* orthorhombic CdPt5 (space group Cmmm): TM density of states within about 0.2 eV of the Fermi energy 0.914 states/eV per atom
* YSeS (space group Cm): SCAN+rVV10 effective mass of electrons 0.42 m₀
* HP1-S2Si, -3.6% uniaxial strain parallel to [001]: BEEF-vdW average volume per atom 24.9 Å3/atom; vs experiment: unstrained S2Si (I-42d): volume 21.34 Å³/atom (diffraction)
* C4HN5 (space group P21/c), +0.8% biaxial strain in the (010) plane: r²SCAN+D3(BJ) computed lowest direct bandgap 4.259 eV
* rhombohedral AlGaIn2Se6 (space group R3m), +0.75% uniaxial strain parallel to [11-20]: r²SCAN+D3(BJ) harmonic average of the effective mass of holes over crystal directions 0.718 m₀, elastic strain energy 0.353 meV/atom, σ (uniaxial, tension positive) 0.624 GPa
* orthorhombic BaCaPb (space group Pnma): DFT-PBEsol average volume per atom 37.5 Å3/atom
* Sr2Ru2CP2 (space group C2/m): PBEsol+DMFT computed band gap 0.00 eV
* monoclinic CoNi2PtSi4 (space group Pm), -2% uniaxial strain parallel to [100]: DFT (r2SCAN) (remark: doubtful) elastic strain energy 3.961 meV/atom
* orthorhombic Al3HfNiPt2Zr2 (space group Ima2): HSE12s (remark: doubtful: it includes the strain energy of another functional's geometry) configurational energy (Amm2 ordering taken as zero) -5.666 meV/atom
* Pb4SSeTe2 (space group Imma), Imma order with 62% unlike pairs: N12-SX computed band gap 0.57 eV
* ScRh2PtB (space group P4/mmm): PET-OMat-S (machine-learned potential) G_VRH 77.55 GPa, modulus of elasticity (Hill average) 205.4 GPa, elastic constant C11 332.9 GPa, elastic constant C12 127.7 GPa, elastic constant C13 114.4 GPa, elastic constant C33 377.4 GPa
* cubic GaHfNiPd (space group F-43m), at the lattice parameters of TiPdNiGa: DFT-PBEsol density of states within about 0.2 eV of the Fermi energy 0.605 states/eV per atom, average Fermi velocity 3.918 10⁵ m/s, G_VRH 27.58 GPa, modulus of elasticity (Hill average) 79.87 GPa, elastic constant C11 278.2 GPa, elastic constant C12 245.5 GPa
* monoclinic F6HPd (space group C2/m), (001)-plane biaxial strain: +1.5%: optB88-vdW elastic strain energy 0.788 meV/atom, average of the two in-plane principal stresses (tension taken as positive) 0.690 GPa
* triclinic C10H8Cl2F2N2Pt (space group P-1): HSE06+D3(BJ) computed band gap 3.72 eV
* Ba2MnZn2As2O2 (space group I4/mmm), spins alternating (101) planes: hybrid DFT (HSE06) computed band gap 0.00 eV
* tetragonal Cd2LiScTe4 (space group I-42m): mTASK (remark: doubtful) harmonic average of the effective mass of holes over crystal directions 0.765 m₀
* tetragonal La2O2Y (space group I4/mmm): DFT (r2SCAN) heat of formation -2.32 eV atom⁻¹
* hexagonal Cu15Ni (space group P-6m2): DFT-PBEsol bulk modulus K 171 GPa
* orthorhombic Au2BiCs4P (space group Amm2): MS0 average volume per atom 40.5 Å3/atom
* monoclinic AuPTe (space group Cm): MGGAC computed band gap 0.00 eV
* orthorhombic AgCu3V6 (space group Amm2): DFT-PBEsol density of states within about 0.2 eV of the Fermi energy 0.786 states/eV per atom
* orthorhombic IrRu (space group Pmma): PBEsol+DMFT largest long-lived d-shell local moment in the paramagnetic state 0.105 μ_B, largest instantaneous d-shell moment m_inst 1.579 μ_B, mass enhancement factor 1.112
* monoclinic Au2CdSe3SiTe (space group Cm): MACE-MPA-0 (machine-learned potential) heat of formation -0.22 eV atom⁻¹
* orthorhombic B3MoV (space group Amm2), 39% unlike-species pairs, Amm2 ordering: hybrid DFT (HSE06) density of states within about 0.4 eV of the Fermi energy 0.291 states/eV per atom